Calculated properties

- Sr3Bi2O (No. 63): DFT (r2SCAN) volume 31 Å³/atom
- Mn2Pd7Au3 (No. 69): DFT (r2SCAN) volume 16 Å³/atom
- ZrTaN3 (No. 62): DFT (r2SCAN) volume 11 Å³/atom
- N8Te6 (No. 148), no spin: DFT (r2SCAN) volume 18 Å³/atom
- ordered In0.75Ga0.25P (No. 121): DFT (r2SCAN) volume 24 Å³/atom
- TlAlTe2 (No. 140): r2SCAN+rVV10 volume 31 Å³/atom
- Rb2CaF4 (No. 139): r2SCAN+rVV10 volume 19 Å³/atom
- MnTaO4 (P-1): r2SCAN+U volume 11 Å³/atom
- In3O4 (No. 227): hybrid DFT (HSE06) volume 14 Å³/atom
- Bi24TiSb7Te48 (Cm): r2SCAN+rVV10 volume 36 Å³/atom
- LaFeNi8Ge4 (No. 140): DFT (r2SCAN) volume 13 Å³/atom
- Th3AsN3 (R3m): DFT (r2SCAN) volume 20 Å³/atom
- La4CoO8 (No. 65): hybrid DFT (HSE06) volume 14 Å³/atom
- V4Al5 (No. 69): DFT (r2SCAN) volume 15 Å³/atom
- chalcopyrite AgAlTe2: r2SCAN+rVV10 volume 30 Å³/atom [observed: volume 29.31 Å³/atom (diffraction)]
- Heusler LuCu2In: DFT (PBEsol) volume 17 Å³/atom [observed: volume 17.24 Å³/atom (diffraction)]